AgPO2 [P4mm, tetragonal], under 1.5 GPa by PBEsol => density 6.024 g/cm³, mean distance to the nearest neighbour 1.927 Å, mean distance from the P site to its 4 nearest neighbours 1.744 Å
lithium niobium fluoride (LiNbF3) [R-3, rhombohedral] by PBEsol => density 4.965 g/cm³, mean distance to the nearest neighbour 1.955 Å, lattice constant a 4.672 Å, lattice constant c 16.65 Å, mean distance from the Nb site to its 6 nearest neighbours 2.180 Å
Ni [Fm-3m], spins alternating (111) planes by PBE => density 8.995 g/cm³, mean distance to the nearest neighbour 2.482 Å; vs measured: Ni (fcc, Fm-3m): density 8.8 g/cm³ (298 K)
Li2GaAl3 [Pmmm] by PBE => density 2.563 g/cm³, mean distance to the nearest neighbour 2.582 Å, lattice constant a 2.867 Å, lattice constant b 4.280 Å, lattice constant c 8.687 Å, mean distance from the Li site to its 8 nearest neighbours 2.589 Å
BaSiN2 [P-6m2, hexagonal] by rev-vdW-DF2 => density 3.519 g/cm³, mean distance to the nearest neighbour 2.229 Å, lattice constant a 3.861 Å, lattice constant c 7.070 Å, mean distance from the Ba site to its 3 nearest neighbours 2.229 Å
CoPt3GeSi3 [Pm, monoclinic] by PBE => density 11.28 g/cm³, mean distance to the nearest neighbour 2.403 Å, lattice constant a 5.508 Å, lattice constant b 3.562 Å, lattice constant c 6.011 Å, β of the conventional cell 90.69 °
yttrium indium gallium oxide (Y2InGaO6) [P-6m2, hexagonal] by PBE => density 5.592 g/cm³, mean distance to the nearest neighbour 2.081 Å, lattice constant a 3.625 Å, lattice constant c 11.96 Å, mean distance from the Y site to its 6 nearest neighbours 2.309 Å
SnGePb [Imm2, orthorhombic] by r2SCAN => density 6.681 g/cm³, mean distance to the nearest neighbour 2.718 Å, lattice constant a 4.544 Å, lattice constant b 13.58 Å, lattice constant c 6.421 Å, mean distance from the Pb site to its 4 nearest neighbours 2.798 Å
NbMoSe2S2 [P-6m2, hexagonal] by PBE+D3(BJ) => density 5.940 g/cm³, mean distance to the nearest neighbour 2.486 Å, lattice constant a 3.283 Å, lattice constant c 24.61 Å
CsCl-type SiRu by PBEsol => density 8.656 g/cm³, mean distance to the nearest neighbour 2.525 Å, lattice constant a 2.915 Å, mean distance from the Si site to its 8 nearest neighbours 2.525 Å; vs measured: density 8.5 g/cm³ (β, B2), a = 2.909 Å (CsCl type)
scandium gallium aluminum nitride (ScGaAl2N4) [P4/mmm, tetragonal] by r2SCAN => density 4.938 g/cm³, mean distance to the nearest neighbour 2.036 Å, lattice constant a 3.009 Å, lattice constant c 8.343 Å, mean distance from the Ga site to its 6 nearest neighbours 2.087 Å
Bi3SbSe6 [R-3m, rhombohedral] by PBE+D3(BJ) => density 7.330 g/cm³, mean distance to the nearest neighbour 2.867 Å, lattice constant a 8.229 Å, lattice constant c 28.34 Å, mean distance from the Se site to its first shell of neighbours 2.947 Å
intermetallic Ti2Ta2NbIr5 [P4/mmm, tetragonal] by PBEsol => density 16.52 g/cm³, mean distance to the nearest neighbour 2.723 Å, lattice constant a 2.866 Å, lattice constant c 18.50 Å, mean distance from the Ir site to its first shell of neighbours 2.870 Å
witherite (BaCO3) [Pnma] by PBEsol => density 4.405 g/cm³, mean distance to the nearest neighbour 1.580 Å, lattice constant a 6.333 Å, lattice constant b 5.292 Å, lattice constant c 8.878 Å, mean distance from the Ba site to its 12 nearest neighbours 2.887 Å; vs measured: density 4.29 g/cm³ (witherite, specific gravity), a = 6.436, b = 5.31, c = 8.912 Å (298 K, diffraction, on the paper's own axes)
GeBiSbS4 [R3m] by rev-vdW-DF2 => density 5.318 g/cm³, mean distance to the nearest neighbour 2.714 Å, lattice constant a 3.932 Å, lattice constant c 37.19 Å, mean distance from the S site to its first shell of neighbours 2.793 Å
magnesium lead fluoride (MgPbF4) [Pmn2_1, orthorhombic] by rev-vdW-DF2 => density 6.503 g/cm³, mean distance to the nearest neighbour 2.124 Å, lattice constant a 3.786 Å, lattice constant b 6.082 Å, lattice constant c 6.821 Å, mean distance from the Pb site to its 4 nearest neighbours 2.472 Å
manganese tin tantalum oxide (MnSnTa2O8) [C2/m, monoclinic], collinear AFM, moments changing sign from one (010) plane to the next by PBEsol => density 6.398 g/cm³, mean distance to the nearest neighbour 1.879 Å; vs measured: MnSnTa2O8 (wodginite, C2/c): density 7.69 g/cm³ (single crystal, natural mineral)
intermetallic TaCu [P4/nmm, tetragonal] by r2SCAN => density 13.49 g/cm³, mean distance to the nearest neighbour 2.634 Å, lattice constant a 3.234 Å, lattice constant c 5.757 Å, shortest distance from Cu to another atom 2.595 Å
Ba2AsTaO6 [P4/mmm, tetragonal] by r2SCAN => density 7.365 g/cm³, mean distance to the nearest neighbour 2.177 Å, lattice constant a 4.093 Å, lattice constant c 8.433 Å, mean distance from the As site to its 6 nearest neighbours 2.118 Å
Li2GaInO4 [C2/m] by PBEsol => density 5.483 g/cm³, mean distance to the nearest neighbour 2.045 Å, lattice constant a 9.902 Å, lattice constant b 3.023 Å, lattice constant c 5.366 Å, β of the conventional cell 98.20 °
Ca6As2Cl3Br3 [Pmmm, orthorhombic] by PBEsol => density 3.166 g/cm³, mean distance to the nearest neighbour 2.865 Å, lattice constant a 5.722 Å, lattice constant b 5.836 Å, lattice constant c 11.56 Å
CdI2-type FeBr2 [P-3m1] by rev-vdW-DF2 => density 4.917 g/cm³, mean distance to the nearest neighbour 2.603 Å, lattice constant a 3.676 Å, lattice constant c 6.224 Å, mean distance from the Fe site to its 6 nearest neighbours 2.603 Å; vs measured: density 4.64 g/cm³ (CdI2 type), a = 3.772 Å (CdI2 type)
thallium aluminum phosphide (TlAl2P3) [I-4m2, tetragonal] by PBE => density 4.218 g/cm³, mean distance to the nearest neighbour 2.430 Å, lattice constant a 4.019 Å, lattice constant c 17.12 Å, mean distance from the Al site to its 4 nearest neighbours 2.402 Å
Ta2CSi [Pmmn, orthorhombic] by r2SCAN => density 11.89 g/cm³, mean distance to the nearest neighbour 2.246 Å, lattice constant a 3.083 Å, lattice constant b 4.785 Å, lattice constant c 7.610 Å, mean distance from the Ta site to its 6 nearest neighbours 2.479 Å